According to r²SCAN, Sc2O3 (R-3c) has a density of 3.92 g/cm³ and a cohesive energy of 7.14 eV/atom. Experiment gives Sc2O3 (Ia-3) a cohesive energy of 7.03 eV per atom (with the zero-point motion left in, extrapolated to 0 K, from enthalpies of formation and atomisation). Experiment gives Sc2O3 (cubic, Ia-3) a density of 3860 kg/m³.
According to r²SCAN+U+rVV10, CrSnSeO$_{4}$ (P$\bar{1}$, triclinic) has a density of 5.45 g/cm³ and an energy above competing phases of 57 meV/atom.
At the r²SCAN level, Li$_{2}$Ru$_{2}$Ge$_{2}$B (I4mm, tetragonal) shows a volume of 15.6 Å³ per atom.
At the r²SCAN level, BiGaO3 (R-3) shows a bulk modulus of 36 GPa.
According to r²SCAN, the strontium scandium oxide Sr$_{2}$ScO$_{3}$ (I4mm, tetragonal) (remark: the magnetic order is undecided) has a largest atomic moment of 0.05 μB, a magnetisation of 0.11 T and a size of the spin polarisation at Fermi level of 50 %.
At the PBEsol level, the iron platinum silicide FePtSi$_{2}$ (Pmn2$_{1}$, orthorhombic) shows a shear modulus of 100 GPa and a Young's modulus of 258 GPa.
According to r²SCAN+U, NaFe$_{4}$In$_{2}$SbO$_{12}$ (Pmna, orthorhombic) has a volume of 11.7 Å³ per atom.
At the r²SCAN+U level, MgMnTc2O6 (R3) shows a gain of the lowest order found, collinear or not, over the try's own of 3.6 meV per magnetic atom, a gain of a non-collinear order with the crystal held of 3.0 meV per magnetic atom, a gain of a non-collinear order over the lowest collinear one of 3.6 meV per magnetic atom, a gain of a non-coplanar order over the lowest flat or collinear one of 0.0 meV per magnetic atom and a lead of the lowest order, collinear or not, over parallel spins of 136 meV per magnetic atom.
At the r²SCAN level, Ruddlesden-Popper SrLa$_{2}$Al$_{2}$O$_{7}$ shows an energy of formation of -3.51 eV per atom.
According to r²SCAN, the indium zirconium nitride InZrN (R$\bar{3}$m, rhombohedral) has an energy of formation of -1.13 eV per atom.
According to HSE06, Al$_{2}$GeO$_{5}$ (Cmcm, orthorhombic) has a computed least direct gap of 6.11 eV, a density of 4.37 g/cm³ and an energy above competing phases of 53 meV/atom.
According to r²SCAN+rVV10, the calcium yttrium sulfide CaY$_{2}$S$_{4}$ (I$\bar{4}$m2, tetragonal) has a density of 3.41 g/cm³ and a cohesive energy of 5.58 eV/atom. Measurements on CaY2S4 (Yb3S4 type, Pnma) find a density of 3.48 g/cm³ (low-temperature modification, X-ray).